{"formula": "NiTa2O6", "sg": "P-1, No. 2", "xc": "DFT-PBEsol", "volume per atom [Å^3/atom]": 12.2, "measured": "NiTa2O6 (P42/mnm): volume 11.33 Å³/atom (diffraction)"}
{"formula": "CrIr3", "sg": "Pm-3m, No. 221", "xc": "DFT-PBE", "lowest optical-branch frequency at the BZ center (negative for an imaginary mode) [cm⁻¹]": 122.4}
{"formula": "Ga3AlN4", "sg": "P3m1, No. 156", "xc": "DFT (LDA)", "average electron effective mass [m0]": 0.22}
{"formula": "AgAlO2", "sg": "R3m", "case": "at 4.5 GPa", "xc": "DFT-PBE", "hole effective mass (harmonic mean over directions) [m0]": 1.306}
{"formula": "Na2TaNbO6", "sg": "Fm-3m", "xc": "DFT-r2SCAN", "a [Å]": 7.896, "mass per unit volume [g/cm3]": 5.611, "avg. NN distance r_NN [Å]": 2.137, "shortest Nb–neighbor distance in the first coordination shell [Å]": 1.973, "longest Nb bond length in the first coordination shell [Å]": 1.973}
{"formula": "AgGaO2", "sg": "I-42d", "xc": "MACE-MPA-0 (machine-learned potential)", "volume per atom [Å^3/atom]": 14.2, "measured": "AgGaO2 (Pna21): volume 13.59 Å³/atom (293 K, diffraction)"}
{"formula": "β-NaS", "case": "biaxial ε_∥ = +2%, (0001) plane", "xc": "DFT-PBE", "remark": "doubtful", "hole effective mass (harmonic mean over directions) [m0]": 1.034}
{"formula": "SiGe", "sg": "Pmma", "xc": "Tersoff (force field)", "remark": "without LO-TO splitting", "top zone-centre optical mode [cm⁻¹]": 511, "measured": "Si0.5Ge0.5 (diamond-type random alloy, Fd-3m): highest zone-centre phonon 490 cm⁻¹ (film, 300 K, Raman scattering)"}